DFT results

ZrTiCo2Sb2 (P-4m2) | PBEsol (remark: doubtful) | electron effective mass 1.76 m_0
GaInSb2 (P3m1) | RPBE | lowest zone-center optical phonon frequency (negative if imaginary) 35.24 cm⁻¹
Sn2PtS4Se2, two-dimensional crystal | r²SCAN | conduction band minimum below the vacuum level 4.8 eV
Ba2AgSi3 (Fddd), +2.4% strain applied along the [001] axis | PBE | E_strained − E_unstrained 3.445 meV per atom | uniaxial stress (+ tensile, − compressive) 1.728 GPa
Li3Ti2Zn3 (P4mm), lattice parameters set to Li3Mn2Zn3 values | LDA | total magnetic moment per atom 0.0 Bohr magnetons per atom
InGaO3 (C2/m), P = 4 GPa | r²SCAN | volume 11 Å³ per atom; vs measured: InGaO3 (P63/mmc) at ambient pressure: volume = 11.42 Å³/atom (diffraction)
MgZnAl4O8 (F-43m), +1.5% equibiaxial strain in (001) | WC | calculated bandgap energy 4.2 eV
LaBN2 (P-1) | HSE06@PBE | calculated bandgap energy 3.4 eV
CoNi3Si8 (C2/m), +0.5% uniaxial strain along [010] | PBEsol | longest Si–neighbour distance in the first coordination sphere 2.685 Å | mean lateral strain ε_lat -0.172 %
Ga2PSb (R3m) | LDA | volume 24 Å³ per atom
Ge3Si3N8 (Pm) | PBEsol | orientationally averaged effective hole mass (harmonic average) 1.259 m_0
β-Mo2N, -1% equibiaxial strain in (001) | PBEsol | volume 12 Å³ per atom; vs measured: unstrained Mo2N (I41/amd): volume = 11.76 Å³/atom (diffraction)
Ag2CuPb (Pmn21) | PET-OMAD-S (machine-learned potential) | heat of formation 0.2 eV/atom
InBNP (P3m1) | PBEsol | ρ_calc 5.166 g/cm³ | average distance from each atom to its closest neighbor 1.815 Å | length of lattice vector a 3.340 Å | lattice constant c 5.677 Å | mean bond length between the In site and its 3 nearest neighbours 2.137 Å
BaGa2Al2 (C2/m) | SevenNet-l3i5 (machine-learned potential) (remark: without LO-TO splitting) | highest Γ-point phonon frequency 307 cm⁻¹
SnGe3Se3Te (Pm), sheared by +5.4% between the [100] and [010] axes | GW (G0W0@PBE) | calculated lowest direct bandgap 0.672 eV
Mg2Cd4S3Te3 (P3m1) | PBE0@PBE | calculated bandgap energy 1.8 eV
Sr2HfZrN4 (C2/m), +3% strain applied along the [100] axis | GLLB-SC | calculated lowest direct bandgap 1.951 eV
MgCo2O4 (Pmmn) | r²SCAN | calculated bandgap energy 1.5 eV
NbMo3Se8 (Pmm2) | PBE (remark: doubtful: it includes the strain energy of another functional's geometry) | heat of formation -0.7 eV/atom
In2Ga3As5 (Imm2), (001) biaxial strain, ε_∥ = -2.4%, ε_⊥ = 0 | PBE | E_strained − E_unstrained 12.75 meV per atom | ⟨σ_∥⟩ (tension positive) -3.360 GPa
Ti4PtAl7 (Pmmm) | PET-OMat-S (machine-learned potential) | shear modulus (VRH average) 66.10 GPa | modulus of elasticity (Hill average) 166.8 GPa | ν_VRH 0.262 | longitudinal wave velocity of the polycrystalline aggregate 6.373 km s⁻¹ | v_t (polycrystal) 3.618 km s⁻¹ | Debye temperature from elastic constants 477.6 K
InGa3N4 (Cm) | HSE06@PBE | calculated lowest direct bandgap 1.943 eV; vs measured: In0.25Ga0.75N (alloy, wurtzite, P63mc): band gap = 2.71 eV (film, spectroscopic ellipsometry)
Ni2Ge (P63/mmc), +3% uniaxial strain along [0001], other dimensions held | PBEsol | average distance from each atom to its closest neighbor 2.392 Å | min. Ni–1NN distance 2.296 Å | longest Ni–neighbour distance in the first coordination sphere 2.634 Å